DFT results

| Crystal | Symmetry | System | lab value | Method | Remark | Result |
|---|---|---|---|---|---|---|
| Mg3STe2 | P-3m1 | -1% biaxial strain in the (10-10) plane | - | PET-OMAD-S+D3(BJ) (machine-learned potential) | - | volume per atom 22 Å³/atom |
| tetragonal Pt₂PdSn | P4/mmm | - | - | r2SCAN+SOC | - | volume per atom 16 Å³/atom |
| monoclinic barium orthostannate (Ba₂SnO₄) | P2₁/m | pressure: 4 GPa | Ba2SnO4 (I4/mmm) at ambient pressure: volume 16.17 Å³/atom (diffraction) | r²SCAN | - | volume per atom 19 Å³/atom |
| Cu2CdVS2Se2 | Fmm2 | - | - | WC | - | magnetic moment 0.1 μB/atom |
| CuHg2ScSe4 | I-4 | - | - | TASK | doubtful | directional harmonic mean hole mass ⟨1/mh*⟩⁻¹ 1.421 mₑ |
| trigonal In₂GaNAs₂ | P3m1 | - | - | SevenNet-l3i5 (machine-learned potential) | - | Hill-averaged shear modulus GH 21.66 GPa; Young's modulus (Voigt–Reuss–Hill average) 57.36 GPa; C11 77.72 GPa; C12 36.31 GPa; C13 36.77 GPa; C33 124.5 GPa |
| tetragonal MgY₂ZrN₄ | I4̄2m | - | - | PBE0 | - | lowest zone-centre optic mode frequency (negative when imaginary) 178.0 cm^-1 |
| monoclinic Sn₂HgO₂Cl₂ | C2/m | - | - | GGA-PBEsol | - | directional harmonic mean hole mass ⟨1/mh*⟩⁻¹ 1.072 mₑ; Hill-averaged shear modulus GH 11.49 GPa; Young's modulus (Voigt–Reuss–Hill average) 29.65 GPa; maximum zone-centre phonon frequency ω_max of the modelled cell 504.6 cm^-1; ν (Hill average) 0.290; vL (polycrystal) 2.537 km/s |